Compound, Space group, System, Functional, Remark, Result, experiment
Ca₂SnS₄, "C2/m, no. 12", -, r2SCAN+rVV10, -, volume per atom 24 Å³/atom, -
GaAl4N5, Cc, -, DFT (r2SCAN), -, "calculated smallest direct band-gap energy E_g,dir 4.29 eV", -
La2NiCoO6, P21/c, transition: Curie, r2SCAN+U linear response, -, Curie temperature T_C in the mean-field approximation (linear-response method) 606 K; paramagnetic Curie temperature θ_p from linear-response theory 594 K; magnon bandwidth from linear-response theory 454 meV; spin wave stiffness coefficient calculated by the linear-response method 422 meV Å², -
CuFeRh₂O₅, "P6₃/mmc, no. 194", -, r2SCAN+U+rVV10, -, calculated energy band gap 0.8 eV, -
LuMn₂Al₄, "I4/mmm, no. 139", -, DFT (r2SCAN), -, E_form -0.3 eV per atom, -
MnCoGa4, P4/mmm, -, DFT (r2SCAN), the magnetic order is undecided, largest atomic magnetic moment 2.77 Bohr magnetons; μ_0M 0.00 T; magnitude of the spin polarisation P at the Fermi energy 0.00 %; energy gain of the FM state over the most stable alternative spin configuration 0.0 meV per magnetic atom, -
InAl2TiO6, Pnnm, -, r2SCAN+U, -, volume per atom 13 Å³/atom, -
Mn2PdSi, Fm-3m, -, DFT (r2SCAN), -, largest atomic magnetic moment 3.75 Bohr magnetons; μ_0M 0.00 T; magnitude of the spin polarisation P at the Fermi energy 0.00 %; energy gain of the FM state over the most stable alternative spin configuration -103 meV per magnetic atom, -
(010) AgNiO₃ surface, "Cmmm, no. 65", -, DFT (r2SCAN), -, surface energy 1.4 J/m2, -
IrTeO₆, "R3̄, no. 148", -, DFT (r2SCAN), -, magnetic moment per atom 0.0 Bohr magnetons per atom, -
CuFeO₂, "P3m1, no. 156", -, r2SCAN+U, -, volume per atom 12 Å³/atom, CuFeO2 (R-3m): volume = 11.41 Å³/atom (diffraction)
LiScGeS4, Cmcm, -, hybrid DFT (HSE06), -, "calculated smallest direct band-gap energy E_g,dir 1.16 eV", -
BaHf₅Sn₃, "Immm, no. 71", -, DFT (r2SCAN), -, ρ 10.16 g cm⁻³; E_compound − E_competing phases 109 meV/atom; cohesive energy 5.19 eV per atom; density of states at the Fermi level 0.78 per eV per atom, -
In₂N, "P3m1, no. 156", -, DFT (r2SCAN), -, E_form 0.0 eV per atom, -
NO₂, "C222₁, no. 20", -, rev-vdW-DF2, -, magnetic moment per atom 0.0 Bohr magnetons per atom, -
LiFe₂O₂(BO₃), "Pbam, no. 55", (101) slab, r2SCAN+U, -, surface energy 1.0 J/m2, -